First-principles data

Boltzmann equation in PBEsol gives tetragonal zircon BiVO4 (temperature: 300, grain: 20) a mean lattice thermal conductivity at 300 K by the Boltzmann equation in PBEsol of 2.32 W/(m K), a lattice thermal conductivity in its worst direction at 300 K by the Boltzmann equation in PBEsol of 1.97 W/(m K), a ratio of the best direction's lattice thermal conductivity to the worst's at 300 K by the Boltzmann equation in PBEsol of 1.52, a mean width of the phonons, as a share of their frequency, at 300 K by the Boltzmann equation in PBEsol of 5.33 %, a share of the lattice thermal conductivity that is tunnelling between modes at 300 K by the Boltzmann equation in PBEsol of 17.23 % and a mean lattice thermal conductivity in grains of 20 nm at 300 K by the Boltzmann equation in PBEsol of 1.56 W/(m K). As measured, BiVO4 (C2/c) has a thermal conductivity of 1.74 W/(m K) (polycrystal, 96% dense, 295 K, laser flash diffusivity with DSC heat capacity).

Boltzmann equation in PBEsol predicts that triclinic BiTiO4 (space group #2) (temperature: 300) has a mean lattice thermal conductivity at 300 K by the Boltzmann equation in PBEsol of 2.82 W/(m K), a lattice thermal conductivity in its worst direction at 300 K by the Boltzmann equation in PBEsol of 2.54 W/(m K), a ratio of the best direction's lattice thermal conductivity to the worst's at 300 K by the Boltzmann equation in PBEsol of 1.22, a mean width of the phonons, as a share of their frequency, at 300 K by the Boltzmann equation in PBEsol of 2.99 % and a share of the lattice thermal conductivity that is tunnelling between modes at 300 K by the Boltzmann equation in PBEsol of 19.66 %.

Boltzmann equation in PBEsol predicts that orthorhombic CaHf4N6 (space group #63) (temperature: 300, grain: 20) has a mean lattice thermal conductivity at 300 K by the Boltzmann equation in PBEsol of 13.21 W/(m K), a lattice thermal conductivity in its worst direction at 300 K by the Boltzmann equation in PBEsol of 6.64 W/(m K), a ratio of the best direction's lattice thermal conductivity to the worst's at 300 K by the Boltzmann equation in PBEsol of 3.44, a mean width of the phonons, as a share of their frequency, at 300 K by the Boltzmann equation in PBEsol of 1.20 %, a share of the lattice thermal conductivity that is tunnelling between modes at 300 K by the Boltzmann equation in PBEsol of 2.70 % and a mean lattice thermal conductivity in grains of 20 nm at 300 K by the Boltzmann equation in PBEsol of 5.17 W/(m K).

Boltzmann equation in PBEsol gives tetragonal Cu2MgSiTe4 (space group #121) (temperature: 300) a mean lattice thermal conductivity at 300 K by the Boltzmann equation in PBEsol of 4.89 W/(m K), a lattice thermal conductivity in its worst direction at 300 K by the Boltzmann equation in PBEsol of 4.11 W/(m K), a ratio of the best direction's lattice thermal conductivity to the worst's at 300 K by the Boltzmann equation in PBEsol of 1.28, a mean width of the phonons, as a share of their frequency, at 300 K by the Boltzmann equation in PBEsol of 1.44 % and a share of the lattice thermal conductivity that is tunnelling between modes at 300 K by the Boltzmann equation in PBEsol of 1.41 %.

Boltzmann equation in PBEsol gives rhombohedral MgHgTeSe (space group #160) (temperature: 300) a mean lattice thermal conductivity at 300 K by the Boltzmann equation in PBEsol of 2.18 W/(m K), a lattice thermal conductivity in its worst direction at 300 K by the Boltzmann equation in PBEsol of 1.37 W/(m K), a ratio of the best direction's lattice thermal conductivity to the worst's at 300 K by the Boltzmann equation in PBEsol of 1.89, a mean width of the phonons, as a share of their frequency, at 300 K by the Boltzmann equation in PBEsol of 5.09 % and a share of the lattice thermal conductivity that is tunnelling between modes at 300 K by the Boltzmann equation in PBEsol of 3.49 %.

Boltzmann equation in PBEsol gives GaP (temperature: 300) a mean lattice thermal conductivity at 300 K by the Boltzmann equation in PBEsol of 101.25 W/(m K), a lattice thermal conductivity in its worst direction at 300 K by the Boltzmann equation in PBEsol of 101.25 W/(m K), a ratio of the best direction's lattice thermal conductivity to the worst's at 300 K by the Boltzmann equation in PBEsol of 1.00, a mean width of the phonons, as a share of their frequency, at 300 K by the Boltzmann equation in PBEsol of 0.40 % and a share of the lattice thermal conductivity that is tunnelling between modes at 300 K by the Boltzmann equation in PBEsol of 0.45 %. Experiment gives it a thermal conductivity of 110 W/(m K) (zincblende, 298 K).

Boltzmann equation in PBEsol predicts that Tm3Sc2Al3O12 garnet (temperature: 300, grain: 20) has a mean lattice thermal conductivity at 300 K by the Boltzmann equation in PBEsol of 3.99 W/(m K), a lattice thermal conductivity in its worst direction at 300 K by the Boltzmann equation in PBEsol of 3.99 W/(m K), a ratio of the best direction's lattice thermal conductivity to the worst's at 300 K by the Boltzmann equation in PBEsol of 1.00, a mean width of the phonons, as a share of their frequency, at 300 K by the Boltzmann equation in PBEsol of 2.13 %, a share of the lattice thermal conductivity that is tunnelling between modes at 300 K by the Boltzmann equation in PBEsol of 22.95 % and a mean lattice thermal conductivity in grains of 20 nm at 300 K by the Boltzmann equation in PBEsol of 1.87 W/(m K).

Boltzmann equation in PBEsol gives AgCd2GaTe4 (space group I-42m) (temperature: 300) a mean lattice thermal conductivity at 300 K by the Boltzmann equation in PBEsol of 2.82 W/(m K), a lattice thermal conductivity in its worst direction at 300 K by the Boltzmann equation in PBEsol of 2.77 W/(m K), a ratio of the best direction's lattice thermal conductivity to the worst's at 300 K by the Boltzmann equation in PBEsol of 1.03, a mean width of the phonons, as a share of their frequency, at 300 K by the Boltzmann equation in PBEsol of 2.68 % and a share of the lattice thermal conductivity that is tunnelling between modes at 300 K by the Boltzmann equation in PBEsol of 3.12 %.

Boltzmann equation in PBEsol gives Ca4Ti3SnSi4O20 (space group P-1) (temperature: 300) a mean lattice thermal conductivity at 300 K by the Boltzmann equation in PBEsol of 2.14 W/(m K), a lattice thermal conductivity in its worst direction at 300 K by the Boltzmann equation in PBEsol of 1.87 W/(m K), a ratio of the best direction's lattice thermal conductivity to the worst's at 300 K by the Boltzmann equation in PBEsol of 1.23, a mean width of the phonons, as a share of their frequency, at 300 K by the Boltzmann equation in PBEsol of 4.90 % and a share of the lattice thermal conductivity that is tunnelling between modes at 300 K by the Boltzmann equation in PBEsol of 40.00 %.

Boltzmann equation in PBEsol predicts that orthorhombic Cr3BO6 (space group #62) (temperature: 300) (remark: without scattering by spins) has a mean lattice thermal conductivity at 300 K by the Boltzmann equation in PBEsol of 27.49 W/(m K), a lattice thermal conductivity in its worst direction at 300 K by the Boltzmann equation in PBEsol of 23.65 W/(m K) and a ratio of the best direction's lattice thermal conductivity to the worst's at 300 K by the Boltzmann equation in PBEsol of 1.39.

Boltzmann equation in PBEsol gives monoclinic Pb2P2Se6 (space group #14) (temperature: 300) a mean lattice thermal conductivity at 300 K by the Boltzmann equation in PBEsol of 0.41 W/(m K), a lattice thermal conductivity in its worst direction at 300 K by the Boltzmann equation in PBEsol of 0.37 W/(m K), a ratio of the best direction's lattice thermal conductivity to the worst's at 300 K by the Boltzmann equation in PBEsol of 1.29, a mean width of the phonons, as a share of their frequency, at 300 K by the Boltzmann equation in PBEsol of 5.70 % and a share of the lattice thermal conductivity that is tunnelling between modes at 300 K by the Boltzmann equation in PBEsol of 29.40 %.

Boltzmann equation in PBEsol gives clinopyroxene MgGeO3 (temperature: 300) a mean lattice thermal conductivity at 300 K by the Boltzmann equation in PBEsol of 11.21 W/(m K), a lattice thermal conductivity in its worst direction at 300 K by the Boltzmann equation in PBEsol of 8.70 W/(m K), a ratio of the best direction's lattice thermal conductivity to the worst's at 300 K by the Boltzmann equation in PBEsol of 1.83, a mean width of the phonons, as a share of their frequency, at 300 K by the Boltzmann equation in PBEsol of 1.27 % and a share of the lattice thermal conductivity that is tunnelling between modes at 300 K by the Boltzmann equation in PBEsol of 4.64 %.

Boltzmann equation in PBEsol predicts that orthorhombic Sc2TeS2 (space group #71) (temperature: 300) has a mean lattice thermal conductivity at 300 K by the Boltzmann equation in PBEsol of 4.69 W/(m K), a lattice thermal conductivity in its worst direction at 300 K by the Boltzmann equation in PBEsol of 3.05 W/(m K), a ratio of the best direction's lattice thermal conductivity to the worst's at 300 K by the Boltzmann equation in PBEsol of 1.94, a mean width of the phonons, as a share of their frequency, at 300 K by the Boltzmann equation in PBEsol of 5.75 % and a share of the lattice thermal conductivity that is tunnelling between modes at 300 K by the Boltzmann equation in PBEsol of 4.03 %.

Boltzmann equation in PBEsol gives orthorhombic Mg4Te3S (space group #25) (temperature: 300) a mean lattice thermal conductivity at 300 K by the Boltzmann equation in PBEsol of 5.53 W/(m K), a lattice thermal conductivity in its worst direction at 300 K by the Boltzmann equation in PBEsol of 4.89 W/(m K), a ratio of the best direction's lattice thermal conductivity to the worst's at 300 K by the Boltzmann equation in PBEsol of 1.36, a mean width of the phonons, as a share of their frequency, at 300 K by the Boltzmann equation in PBEsol of 1.15 % and a share of the lattice thermal conductivity that is tunnelling between modes at 300 K by the Boltzmann equation in PBEsol of 1.33 %.

Boltzmann equation in PBEsol gives orthorhombic TiSn7O16 (space group #71) (temperature: 300) a mean lattice thermal conductivity at 300 K by the Boltzmann equation in PBEsol of 19.39 W/(m K), a lattice thermal conductivity in its worst direction at 300 K by the Boltzmann equation in PBEsol of 17.52 W/(m K), a ratio of the best direction's lattice thermal conductivity to the worst's at 300 K by the Boltzmann equation in PBEsol of 1.18 and a mean width of the phonons, as a share of their frequency, at 300 K by the Boltzmann equation in PBEsol of 1.16 %.

Boltzmann equation in PBEsol predicts that tetragonal MgHgTe2 (space group #122) (temperature: 300) has a mean lattice thermal conductivity at 300 K by the Boltzmann equation in PBEsol of 0.90 W/(m K), a lattice thermal conductivity in its worst direction at 300 K by the Boltzmann equation in PBEsol of 0.90 W/(m K), a ratio of the best direction's lattice thermal conductivity to the worst's at 300 K by the Boltzmann equation in PBEsol of 1.01, a mean width of the phonons, as a share of their frequency, at 300 K by the Boltzmann equation in PBEsol of 4.03 % and a share of the lattice thermal conductivity that is tunnelling between modes at 300 K by the Boltzmann equation in PBEsol of 8.75 %.